Sr₂Mg₂Au₂Si₃Ge (C2, monoclinic) / PET-MAD-S 1.6 (machine-learned potential) (remark: without LO-TO splitting) / top zone-centre optical mode 395 1/cm
LiPd2Ni9 (P-3m1) / PET-OMat-S (machine-learned potential) (remark: without LO-TO splitting) / top zone-centre optical mode 450 1/cm
LiThNS (R-3m, rhombohedral) / DFT-PBEsol (remark: without LO-TO splitting) / top zone-centre optical mode 563 1/cm
TaRuCo (P63/mmc), -1.5% uniaxial strain along [0001] / MACE-MPA-0 (machine-learned potential) (remark: without LO-TO splitting) / top zone-centre optical mode 233 1/cm
TiCl₃ (titanium(III) chloride) (R-3, rhombohedral), at 3 GPa / rVV10 (remark: without LO-TO splitting) / top zone-centre optical mode 368 1/cm
GeInSbSe (P3m1, trigonal), on the lattice of GeGaSbSe / SevenNet-0+D3(BJ) (machine-learned potential) (remark: without LO-TO splitting) / top zone-centre optical mode 271 1/cm
GaS (gallium(II) sulfide) (R-3m, rhombohedral) / r²SCAN+rVV10 (remark: without LO-TO splitting) / top zone-centre optical mode 369 1/cm; vs measured: GaS (3R rhombohedral R-3m): highest zone-centre phonon 362 cm⁻¹ (film, Raman)
LiRuF6 (P312), -1.2% biaxial strain in the (0001) plane / DFT-PBEsol (remark: without LO-TO splitting) / top zone-centre optical mode 644 1/cm
wurtzite indium(III) arsenide / DFT (LDA) (remark: without LO-TO splitting) / top zone-centre optical mode 218 1/cm; vs measured: InAs (P63mc): highest zone-centre phonon 217.2 cm⁻¹ (nanostructure, 78 K, Raman scattering)
SnGe₇C₄ (P3m1, trigonal), +1% uniaxial strain along [11-20] / PET-MAD-S 1.6 (machine-learned potential) (remark: without LO-TO splitting) / top zone-centre optical mode 703 1/cm
ScSn₃C₃N (Pm, monoclinic), on the lattice of GaSn3C3N / DFT-PBEsol (remark: without LO-TO splitting) / top zone-centre optical mode 694 1/cm
YZrIr2Al (I-4m2), +2.4% uniaxial strain along [001] / DFT (r2SCAN) (remark: without LO-TO splitting) / top zone-centre optical mode 343 1/cm
SrO₂ (strontium peroxide) (Cmcm, orthorhombic), on the lattice of CaO2 / DFT-PBEsol (remark: without LO-TO splitting) / top zone-centre optical mode 934 1/cm; vs measured: unstrained SrO2 (I4/mmm): highest zone-centre phonon 865 cm⁻¹ (powder, Raman)
Be₄ZrTi (Immm, orthorhombic), +1% biaxial strain in the (001) plane / hybrid DFT (HSE06) (remark: without LO-TO splitting) / top zone-centre optical mode 627 1/cm
KIrS2 (P-3m1) / DFT (r2SCAN) (remark: without LO-TO splitting) / top zone-centre optical mode 347 1/cm
BaSrLu₂Se₆ (Cm, monoclinic) / MACE-MPA-0+D3(BJ) (machine-learned potential) (remark: without LO-TO splitting) / top zone-centre optical mode 226 1/cm